First-principles data

Q: What does PET-OMat-S (machine-learned potential) give for IrCoNiSi6 in P3m1?
A: The V/N is 13.9 Å3/atom.

Q: What does PBE+rVV10L give for N substituting for O in NaReO4 in I41/a (12.5% N)?
A: The total magnetization of the cell is 1 Bohr magnetons and the largest single-site spin moment (m_max) is 0.468 Bohr magnetons.

Q: What does DFT (PBE) give for a germanium-for-aluminum substitution in w-AlN (-1.5% biaxial strain in the (0001) plane, 1/18 doping)?
A: The substitution energy is 4.95 eV.

Q: What does rev-vdW-DF2 give for a sheet of MoSeTe in C2/m, #12 (layer count 2)?
A: The ionisation energy is 5.16 eV.

Q: What does PBE+D3 give for a sheet of SSeSn in P3m1, #156 (layer count 2)?
A: The ionisation energy is 6.53 eV.

Q: What does RPBE give for a nitrogen-for-carbon substitution in C2Cu2MgZr in P4/mmm, #123 (doped with 25% nitrogen)?
A: The N(E) within ~0.4 eV of EF is 0.419 states/eV per atom.

Q: What does MS2 give for Co2NiPtSi4 in Pm, #6 (remark: doubtful: it includes the strain energy of another functional's geometry)?
A: The formation energy from the elements is -0.47 eV per atom.

Q: What does HSE06 hybrid DFT give for the Al2GaSb3(11-20) surface in P3m1, #156 (8.7 Å slab)?
A: The conduction band minimum below the vacuum level is 3.85 eV.

Q: What does DFT (PBE) give for Al3As2Ga5N3Sb3 in P3m1, #156?
A: The N(E) within ~0.4 eV of EF is 0.194 states/eV per atom.

Q: What does DFT (PBEsol) give for a sheet of NbSbTe4 in Pmn2_1, #31 (layer count 2)?
A: The N(E) within ~0.2 eV of EF is 0.543 states/eV per atom.

Q: What does r2SCAN meta-GGA give for the Al3As4Ga(010) surface in Cm, #8 (8.0 Å slab)?
A: The conduction band minimum below the vacuum level is 3.76 eV.

Q: What does DFT (PBEsol) give for Co2InScZr in Cmmm, #65?
A: The calculated energy gap is 0.00 eV.

Q: What does DFT (PBEsol) give for AlLuO3 in R3c, #161 (remark: doubtful: the cell isn't fully relaxed)?
A: The conduction-band effective mass is 0.38 mₑ.

Task: estimate the DFT (PBEsol) result for MnReSb8 in P1, #1.
Answer: calculated energy gap 0.00 eV

Q: What does DFT (PBEsol) give for YTiGe in P4/nmm?
A: The a-axis lattice constant is 4.011 Å, the lattice parameter c is 7.585 Å, the theoretical density is 5.700 g cm⁻³, the ⟨dNN⟩ is 2.795 Å and the minimum interatomic distance is 2.724 Å.
In the lab, it shows a = 4.034, c = 7.6 Å (powder X-ray diffraction).

Task: estimate the revTPSS result for a neutral vacant sulfur site (next to 3 Bi) in a sheet of BiS4SbSn (28-atom simulation cell) (remark: doubtful).
Answer: calculated max. energy gap near EF 0.251 eV

Task: estimate the DFT-LDA result for the monoclinic HfO2(001) surface (7.9 Å slab).
Answer: ionisation energy 7.40 eV

Q: What does LAK give for a neutral S vacancy (site 1 of 3) in Cd6S3Se2Te in Cm (36-atom cell, from the pure elements) (remark: doubtful: it includes the strain energy of another functional's geometry)?
A: The E_f is 2.31 eV.

Q: What does DFT-LDA give for Fe5MnSe6 in P-3m1, #164?
A: The a-axis lattice constant is 3.484 Å and the lattice parameter c is 15.51 Å.

Q: What does DFT (PBEsol) give for Na8O12Sn3Ti in C2, #5?
A: The theoretical density is 4.550 g cm⁻³, the ⟨dNN⟩ is 2.137 Å, the a-axis lattice constant is 5.493 Å, the cell length b is 9.524 Å, the lattice parameter c is 11.04 Å and the β (conventional cell) is 99.71 degrees.

Task: estimate the DFT (PBE) result for the F6InSc(10-10) surface in R-3, #148 (8.1 Å slab) (remark: doubtful: the cells may differ in a second way, such as a distortion that only some of them made, so their differences needn't come from the stated change).
Answer: ionisation energy 8.85 eV

Task: estimate the DFT (PBEsol) result for the (010) surface of Rb2CaHfSe4 in C2/m (4.0 Å film).
Answer: ionisation energy 5.06 eV

Task: estimate the DFT-LDA result for a sheet of MoSe4W in C2/m, #12 (1L).
Answer: conduction band minimum below the vacuum level 3.98 eV

Q: What does SevenNet-l3i5 (machine-learned potential) give for the (110) surface of TaAl in P4/mmm (11.9 Å film)?
A: The surface energy is 2.00 J m⁻².

Task: estimate the DFT (PBE) result for a neutral Sn vacancy in SnGe3 in P63mc (32-atom cell, Sn-rich) (remark: doubtful: it includes the strain energy of another functional's geometry).
Answer: E_f 1.28 eV

Q: What does r2SCAN meta-GGA give for a neutral vacant titanium site in C4TiZr3 in Pm-3m, #221 (32-atom simulation cell)?
A: The avg. 1NN radial relaxation around the defect (+ outward, − inward) is 0.194 Å and the maximum change in position of a host atom is 0.194 Å.

Q: What does r2SCAN meta-GGA give for Ge substituting for Sn in chalcopyrite BeSnAs2 in I-42d (1 in 8)?
A: The calculated max. energy gap near EF is 0.881 eV and the calculated energy gap between occupied and unoccupied states is 0.881 eV.

Q: What does PBE0@PBE give for a sheet of HfSSe in Cm (1 layer)?
A: The calculated smallest valence-to-conduction band gap at the same k-point is 2.389 eV.

Q: What does DFT (PBEsol) give for Ca4Ge7Si in R3m, #160?
A: The formation energy from the elements is -0.50 eV per atom.

Task: estimate the PET-OMat-S (machine-learned potential) result for CoFe2Ni in Cmcm, #63 (remark: without LO-TO splitting).
Answer: highest phonon wavenumber at q = 0 (without LO–TO splitting) 287 cm^-1

Task: estimate the PBE+D3 result for a neutral O vacancy (next to 3 Cd and 3 Zn) in MgCdZnO3 in P3m1 (24-atom cell).
Answer: calculated max. energy gap near EF 0.935 eV and calculated energy gap between occupied and unoccupied states 0.935 eV

Task: estimate the DFT (PBEsol) result for a neutral vacant molybdenum site in MoN2W in Pmc2_1, #26 (32 atoms per supercell, pure elements as reference).
Answer: E_f 0.71 eV